First-principles data

Crystal & Space group & Theory & Remark & E_form [eV per atom] & measured \\
\hline
BaPRu2Si & I4mm, #107 & PET-OMat-S (machine-learned potential) & - & -0.8 & - \\
Zn4SSeTe2 & I-42m & DFT-HSE06 & - & -0.7 & - \\
AsBr5ClMgRb & P1, #1 & r²SCAN+SOC & - & -1.4 & - \\
SeTe5Ti3 & P31m, #157 & r²SCAN+D3(BJ) & - & -0.9 & - \\
Pt5InGe & P4/mmm & SCAN & doubtful: it includes the strain energy of another functional's geometry & -0.5 & - \\
I6Li2Zr & R-3, #148 & r²SCAN+rVV10+SOC & - & -1.5 & - \\
Br2ClILi4 & I-4, #82 & DFT-HSE06 & - & -1.7 & - \\
NaO4PV & I-4, #82 & OFR2 & doubtful: it includes the strain energy of another functional's geometry & -2.0 & - \\
F4KTl3 & Pm, #6 & DFT-PBEsol & - & -1.9 & - \\
Cd3HgSe2Te2 & Amm2, #38 & PET-MAD-S 1.6 (machine-learned potential) & - & -0.5 & - \\
BaInP & P3m1, #156 & N12 & - & -0.5 & - \\
Ga2YZn2 & I4/mmm, #139 & DFT-PBEsol & - & -0.5 & - \\
Bi2Ir2SSe & P21, #4 & DFT-r2SCAN & - & -0.3 & - \\
A15 V3As & Pm-3n & revTPSS & - & -0.5 & - \\
HfO4Si & P21/m, #11 & DFT-HSE06 & doubtful: it includes the strain energy of another functional's geometry & -3.2 & HfO4Si (I41/amd): formation enthalpy = -2050 kJ/mol, or -3.542 eV/atom (powder, 298 K, drop solution calorimetry) \\
Zr2TiMoN4 & I4/mmm & mBEEF & doubtful: it includes the strain energy of another functional's geometry & -1.4 & - \\
F6MgTi & Fm-3m, #225 & RPA@r²SCAN & - & -3.6 & - \\
Cu5Si & Cmmm & PBEsol+D3(BJ) & doubtful: it includes the strain energy of another functional's geometry & -0.1 & - \\
GaTi3Zn2 & P4/mmm, #123 & RPA@r²SCAN & - & -0.3 & - \\
C5Nb4SiW2 & P3m1, #156 & DFT-PBEsol & - & -0.2 & - \\
CGa3N3Si & Pm, #6 & AM05 & doubtful: it includes the strain energy of another functional's geometry & -0.6 & - \\
CMoZr & P31m, #157 & SCAN & doubtful: it includes the strain energy of another functional's geometry & -0.5 & - \\
CaP & P-6m2 & DFT-PBEsol & - & -1.1 & - \\
AsCaLaS & R3m, #160 & rev-vdW-DF2 & doubtful: it includes the strain energy of another functional's geometry & -1.9 & - \\
Ba2Cl2MgTe2 & I4/mmm, #139 & r²SCAN+rVV10+SOC & - & -2.0 & - \\
BaS2 & Immm & DFT (LDA) & - & -1.5 & - \\
Br2CsK & R-3m, #166 & DFT-r2SCAN & - & -2.1 & - \\
B5Al2P4As3 & R3m & DFT-PBEsol & - & -0.1 & - \\
Ga3Ge2Mg3Pt & P-62m, #189 & PET-OMAD-S (machine-learned potential) & - & -0.4 & - \\
In3Ga3SSe5 & Cm & BEEF-vdW & doubtful: it includes the strain energy of another functional's geometry & -0.5 & - \\
KS2Y & P-3m1, #164 & DFT-HSE06 & - & -2.0 & - \\
Au4CaPd & F-43m, #216 & PET-OMAD-S (machine-learned potential) & - & -0.4 & - \\